crystal & symmetry & system & theory & remark & result & experiment \\
\hline
Ga3P2As & P3m1 & - & PBE & - & volume 21.8 Å³ per atom & - \\
wurtzite CdS & P63mc & +0.8% biaxial strain in the (0001) plane & r²SCAN & - & theoretical smallest direct gap 1.395 eV & unstrained CdS (P63mc): band gap 2.5 eV \\
Sn3Si3C4Ge2 & Cm & +2% biaxial strain in the (001) plane & PBEsol & - & lattice constant a 13.82 Å; lattice constant b 3.548 Å; lattice constant c 8.425 Å; density 5.324 g/cm³; mean distance to the nearest neighbour 2.061 Å; shortest distance from Ge to its first shell of neighbours 2.308 Å & - \\
B8 MgTe & - & - & PBEsol & - & lowest optical phonon at the zone centre (negative if imaginary) 94.09 cm⁻¹; mean electronic relative permittivity 9.041 & - \\
Ta5Ge3 & I4/mcm & - & MS2 & - & density of states within about 0.4 eV of the Fermi level 0.375 states/eV per atom & - \\
Au2Cu2InSn & I4mm & +3.38% shear strain between [110] and [001] & PBEsol & - & density of states within about 0.2 eV of the Fermi level 0.297 states/eV per atom; energy relative to the unstrained cell 2.404 meV/atom; shear stress 1.250 GPa & - \\
Cs2MgS2O6 & R-3m & - & PBEsol & doubtful & hole mass (harmonic mean over directions) 5.138 m_e & - \\
RbLuSe2 & R-3m & -3% uniaxial strain along [0001] & PBEsol & - & energy relative to the unstrained cell 4.509 meV/atom; uniaxial stress, positive in tension -1.992 GPa & - \\
V3Co4NiSi4 & Pm & -2.4% biaxial strain in the (001) plane & PBE & - & longest distance from V to its first shell of neighbours 3.075 Å; strain normal to the (001) plane 2.272 % & - \\
Ba2TiSnO6 & P4/mmm & - & PBE & - & elastic constant C33 267.7 GPa; elastic constant C44 101.0 GPa; Poisson's ratio (Hill average) 0.234; longitudinal speed of sound in a polycrystal 6.523 km/s; transverse speed of sound in a polycrystal 3.844 km/s; elastic Debye temperature 528.7 K & - \\
FePdCo2 & I4/mmm & +1.2% biaxial strain in the (001) plane & r²SCAN & - & volume 12.4 Å³ per atom & - \\
Ni3CuAl4 & P4/mmm & - & PET-OMat-S (machine-learned potential) & - & elastic constant C44 112.7 GPa; Poisson's ratio (Hill average) 0.302; longitudinal speed of sound in a polycrystal 6.360 km/s; transverse speed of sound in a polycrystal 3.388 km/s; elastic Debye temperature 488.6 K & - \\